Simulation summary

| Crystal | Symmetry | System | experiment | Functional | Remark | Highest Γ-point phonon frequency [cm-1] |
|---|---|---|---|---|---|---|
| SnTiPb2O6 | Fm-3m, #225 | - | - | SevenNet-0 (machine-learned potential) | without LO-TO splitting | 766 |
| Mo9Nb2Ti | Immm, #71 | - | - | SevenNet-l3i5 (machine-learned potential) | without LO-TO splitting | 226 |
| MnHf2S4 | C2/m, #12 | - | - | SevenNet-l3i5 (machine-learned potential) | without LO-TO splitting | 369 |
| SnIn3Cu12 | P4/mmm, #123 | - | - | SevenNet-l3i5 (machine-learned potential) | without LO-TO splitting | 192 |
| CaBaSbH | P63mc, #186 | - | - | optB88-vdW | without LO-TO splitting | 991 |
| Pb2SBr2 | R-3m, #166 | - | - | rev-vdW-DF2 | without LO-TO splitting | 211 |
| Co5Sc | P6/mmm, #191 | - | - | MACE-MPA-0 (machine-learned potential) | without LO-TO splitting | 302 |
| InCuSiTe4 | I-4, #82 | - | - | GGA-PBEsol | without LO-TO splitting | 348 |
| AlCoNiCu | Pmmm | - | - | SevenNet-0 (machine-learned potential) | doubtful: it relaxed to a cell whose proportions differ from the given one's by over 8%; without LO-TO splitting | 299 |
| ZrGaAl2 | I4/mmm | - | - | PET-OMAD-S (machine-learned potential) | without LO-TO splitting | 299 |
| Mo3W2Ta4 | P-3m1, #164 | - | - | EAM (force field) | without LO-TO splitting | 216 |
| CdZn7S7Se | P3m1 | - | - | PET-MAD-S 1.6 (machine-learned potential) | without LO-TO splitting | 343 |
| Sn5RuSc | P4/mmm, #123 | - | - | HSE | without LO-TO splitting | 182 |
| AlCuNiTi | P-3m1, #164 | - | - | SevenNet-0 (machine-learned potential) | without LO-TO splitting | 334 |
| stannite ZnCu2SiS4 | - | - | - | PET-OMat-S (machine-learned potential) | without LO-TO splitting | 483 |
| LuZn2Ga | Cmcm | - | - | PET-OMat-S (machine-learned potential) | without LO-TO splitting | 216 |
| W5Ta4Cu | P4/mmm, #123 | - | - | EAM (force field) | without LO-TO splitting | 195 |
| NiPtZr2Si2 | R3m, #160 | - | - | GGA-PBEsol | without LO-TO splitting | 313 |
| Zn4Au5Si | P4/mmm, #123 | - | - | PET-OMat-S (machine-learned potential) | without LO-TO splitting | 188 |
| Hg2PdK2Cl8 | C2/m, #12 | - | - | SevenNet-l3i5 (machine-learned potential) | without LO-TO splitting | 336 |
| NiLuP2 | P4/nmm, #129 | - | - | HISS | without LO-TO splitting | 359 |
| B3AlSb3As | Pmm2 | - | - | GGA-PBEsol | without LO-TO splitting | 603 |
| Sn3SeTe2 | P-3m1, #164 | - | - | PET-OMAD-S (machine-learned potential) | without LO-TO splitting | 136 |
| ZnB2SiO6 | R-3, #148 | - | - | CHGNet 0.3.0 (machine-learned potential) | without LO-TO splitting | 1203 |
| In5PSb4 | Cmmm, #65 | - | - | PET-OMAD-S (machine-learned potential) | without LO-TO splitting | 187 |
| Bi2RuAlO6 | R-3m | - | - | MACE-MPA-0 (machine-learned potential) | without LO-TO splitting | 640 |
| Zn2SnMgO4 | Imm2, #44 | - | - | SevenNet-0+D3(BJ) (machine-learned potential) | without LO-TO splitting | 560 |
| rock salt InN | Fm-3m, #225 | -2.4% biaxial strain parallel to (001) | InN (F-43m): highest zone-centre phonon = 457 cm⁻¹ (film, Raman scattering) | r²SCAN | without LO-TO splitting | 368 |
| Co8MoWTa2 | P3m1, #156 | - | - | SevenNet-l3i5 (machine-learned potential) | without LO-TO splitting | 374 |
| Mn13Fe3 | Amm2 | - | - | GGA-PBEsol | doubtful; without LO-TO splitting | 301 |
| Al4Ga2InP7 | Imm2, #44 | - | - | PET-OMAD-S (machine-learned potential) | without LO-TO splitting | 466 |
| Ni4BGe | P4/mmm, #123 | - | - | HSE | without LO-TO splitting | 490 |